Computed values

## YCd₂SbO₆ [R3]
DD-r²SCANH results
theoretical E_gap: 4.51 eV

## LiInP [P-3m1]
HSE results
theoretical E_gap: 0.99 eV

## BeZn₂S₃ [P3m1]
HSE results
theoretical E_gap: 4.02 eV

## YCuSnS₃ [Ama2]
r²SCANh+SOC results
theoretical E_gap: 2.05 eV

## BaLaCoS₄ [I4mm]
r²SCAN results
theoretical E_gap: 0.00 eV

## LaTiRh2Zn [I-4m2], on the lattice of LaTiPt2Zn
r²SCAN results
theoretical E_gap: 0.00 eV

## Sc₃Ir₂Ag [Cmmm], in the Sc₃Ir₂Cu lattice
HSE12 results
theoretical E_gap: 0.00 eV

## WMo₂Cr [F-43m], -2.25% biaxial strain parallel to (001)
sX-LDA results
theoretical E_gap: 0.00 eV

## MgCdSn₂As₄ [I-4]
HSE results
theoretical E_gap: 0.80 eV

## cadmium(II) selenide [R3m]
HSE results
theoretical E_gap: 1.52 eV
experimental value: CdSe (hexagonal, P63mc): band gap = 1.7 eV

## WMoS₄ [P-6m2], -2% [11-20] uniaxial strain
r²SCAN+D3(BJ) results
theoretical E_gap: 1.05 eV
experimental value: unstrained WMoS4 (alloy, P63/mmc): band gap = 1.4 eV (photoluminescence at ambient conditions)

## Ac₂SeSBr₂ [P-4m2], (001) biaxial strain, ε_∥ = +1.5%, ε_⊥ = 0
HSE results
theoretical E_gap: 3.88 eV

## Ba₃Sc₄O₉ [R3], in the Ba₃Y₄O₉ lattice
evGW@r²SCAN results
theoretical E_gap: 5.66 eV

## 1T-hafnium(IV) selenide [P-3m1], uniaxial ε_[1-100] = +1.6%, ε_⊥ = 0
HSE06+D3 results
theoretical E_gap: 1.19 eV
experimental value: unstrained HfSe2 (P-3m1): band gap = 1.1 eV

## Ga₄Se₃S [Cm]
DD-r²SCANH results
theoretical E_gap: 2.33 eV

## Ta2Zr4C3 [P3m1]
LDA results
theoretical E_gap: 0.00 eV

## B3 beryllium sulphide, -1% biaxial strain parallel to (110)
GW (G₀W₀@PBEsol) results
theoretical E_gap: 4.28 eV
experimental value: unstrained BeS (F-43m): band gap = 5.5 eV

## Hf₃Bi [Pm-3n], in the Nb₃Bi lattice
HSE results
theoretical E_gap: 0.00 eV

## CsLuSe₂ [P6₃/mmc], in the CsLuS₂ lattice
rMS-RPBEl results
theoretical E_gap: 1.95 eV

## Ba₂LiAgP₂ [C2/m]
r²SCAN results
theoretical E_gap: 0.87 eV

## Ga₆Se₅S [P3m1], 1.5 GPa
LDA results
theoretical E_gap: 0.71 eV

## PbCdSe₂ [R-3m], -1% [0001] uniaxial strain
AM05 results
theoretical E_gap: 0.38 eV

## Cd₃HgSe₄ [P-43m]
HSE results
theoretical E_gap: 1.04 eV

## Mo₃S₂Se₂Te₂ [P3m1]
HSE results
theoretical E_gap: 0.00 eV

## YPd₅Sb [P4/mmm]
r²SCAN results
theoretical E_gap: 0.00 eV

## Ta5Cr [P4/mmm]
HSE results
theoretical E_gap: 0.00 eV

## In₄AlPAs₄ [Imm2], uniaxial ε_[100] = +3%, ε_⊥ = 0
HSEsol results
theoretical E_gap: 0.76 eV

## Y2In2GaN5 [R-3m]
HISS results
theoretical E_gap: 3.24 eV

## ZnHf₂In₃ [P2/m]
LDA results
theoretical E_gap: 0.00 eV

## ZrMoN [Pmn21], on the lattice of TiMoN
r²SCAN results
theoretical E_gap: 0.00 eV

## SiGe3C4 [P-43m]
HSE results
theoretical E_gap: 2.53 eV

## Sr2RuBO6 [Fm-3m]
HSE12s results
remark: not the ground state
theoretical E_gap: 1.80 eV